DFT results

Calculations on ReAl (P4/nmm, No. 129) with r²SCAN+rVV10 yield a spin polarization of the current (negative for minority spin) of 0.0 %, a root-mean-square band velocity at EF of 4.06 10⁵ m/s, a ħω_p (minimum over directions) of 1.96 eV, a ρλ of 45.1 10⁻¹⁶ Ω m², a ρλ along the best axis of 43.9 10⁻¹⁶ Ω m² and a worst-axis ρλ product of 47.8 10⁻¹⁶ Ω m².
With DFT (r2SCAN), we obtain for SrFeAsH (P4/nmm, No. 129) a formation energy per atom of -0.7 eV per atom.
With DFT (r2SCAN), we obtain for CaCo2Si2 (I4/mmm, No. 139) an intrinsic resistivity at 300 K of 12 μΩ cm.
With r²SCAN+rVV10, we obtain for KLi2ZrP2 (P-3m1, No. 164) a total magnetic moment per atom of 0.0 μB per atom.
Calculations on CaNiAs (P63/mmc) with DFT (r2SCAN) yield a mean interband contribution to Im ε between 800 and 2500 nm of 14.0, a ⟨σ_abs⟩/V over the 700–1350 nm band for a small sphere in H₂O of 6.3 μm² per μm³ and a ⟨σ_abs⟩/V over the 400–700 nm band for a small sphere in H₂O of 31.4 μm² per μm³.
Calculations on AuCN (P6mm, No. 183) with r²SCAN with spin-orbit coupling yield a single-axis share of the spin texture at the conduction band minimum in r²SCAN of 100 %, a CBM spin splitting (r2SCAN) of 26 meV, a fraction of the valence-band-edge spin texture along a single axis (r2SCAN) of 100 %, a r2SCAN spin splitting at the valence band maximum of 5 meV and a CBM Rashba splitting parameter calculated with r²SCAN of 0.93 eV Å.
With DFT (r2SCAN), we obtain for Ca2SbO3(OH)3 (P31m, No. 157) a formation energy per atom of -2.0 eV per atom.
With DFT (r2SCAN), we obtain for Re5RuAlSi3 (P4mm, No. 99) a formation energy per atom of -0.3 eV per atom.
With PBEsol, for the best-conducting or the mean polarisation, we obtain for Sc2TiPt3 (P-3m1) (wavelength: 633, thickness: 10) (remark: above a zero of ε1 at 2.42 eV that is too damped to count) an energy of the lowest-lying plasmon mode for the most conducting or the mean polarization of 12.30 eV.
Calculations on TiH3 (Pm-3n, No. 223) with DFT (r2SCAN) yield a calculated band gap Eg of 0.0 eV.
With r²SCAN+rVV10, for the best-conducting or the mean polarisation, we obtain for Ac4BiSb3O4 (Pmm2) an energy of the lowest-lying plasmon mode for the most conducting or the mean polarization of 3.66 eV.
With DFT (r2SCAN), we obtain for LiCaBO3 (P63/m, No. 176) an atomic volume of 11 Å³/atom. Experimentally, LiCaBO3 (Pbca) has a volume of 10.30 Å³/atom (diffraction).